formula, space group, system, method, remark, calculated VBM–CBM gap [eV], observed
Hf₄InC₂As, "P6̄m2, #187", -, HSE06, -, 0.00, -
Ge₃Se₂Te, "P2₁/m, #11", -, WC, -, 0.43, -
Mg₂PbS₃, "P3̄m1, #164", -, DSH, -, 1.97, -
ordered Cs₀.₅Rb₀.₅I, "P6̄m2, #187", -, TASK, -, 6.60, -
Zr₃NbCN₃, "Amm2, #38", -, r2SCAN+SOC, -, 0.00, -
Nb3W, Pm-3n, -, r2SCAN, -, 0.00, -
Cd₃Se₂Te, "C2, #5", -, HSE06, -, 0.69, -
Cd₃GeI₈, "R3̄m, #166", +1% (0001) biaxial strain, vdW-DF-cx, -, 1.65, -
NaZnCdGaO₄, "I4̄, #82", -, r2SCANh+SOC, -, 2.54, -
galena (lead sulphide), -, under +4.5% shear between [110] and [001], GLLB-SC, -, 0.65, "unstrained PbS (galena, Fm-3m): band gap 0.4 eV"
WPd₃, "P6₃/mmc, #194", -, HSE06, -, 0.00, -
Cd3Mg2Te5, R3m, -, HSE06, -, 1.93, "Cd0.6Mg0.4Te (alloy, F-43m): band gap 2.35 eV (film, 5 K)"
Nb₂S, "P4/nmm, #129", -, optB88-vdW, -, 0.00, -
Ga₂Al₂N₃P, "Cmm2, #35", "+1.5% biaxial strain parallel to (001), zero out-of-plane strain", LDA, -, 0.28, -
HfTiSn2C4, P3m1, -2% biaxial strain in the (11-20) plane, r2SCAN, -, 1.32, -
Lu2NSeF, C2/m, -, HSE06, -, 2.82, -
Sc3N, P63/mcm, -, PBEsol, -, 0.00, -
Cd₄SSeTe₂, "R3m, #160", -, AM05, doubtful: the gap is so narrow that the bands may be crossed or inverted, 0.09, -
MoTlOCl4, C2, -, HSE06, -, 1.79, -
KRb₃I₄Br₂Cl₂, "P1, #1", -, HSE06, -, 3.03, -
Au2N2C2SO, Pm, on the lattice of Ag2N2C2SO, rVV10, -, 1.70, -
In₂AlAs₃, "Cm, #8", in the In₂AlSb₃ lattice, PBEsol, -, 0.00, -
Y₂TaNbO₈, "P2, #3", -, r2SCAN, -, 4.05, -
Rh₄Co, "I4/m, #87", -, v2-sregTM, -, 0.00, -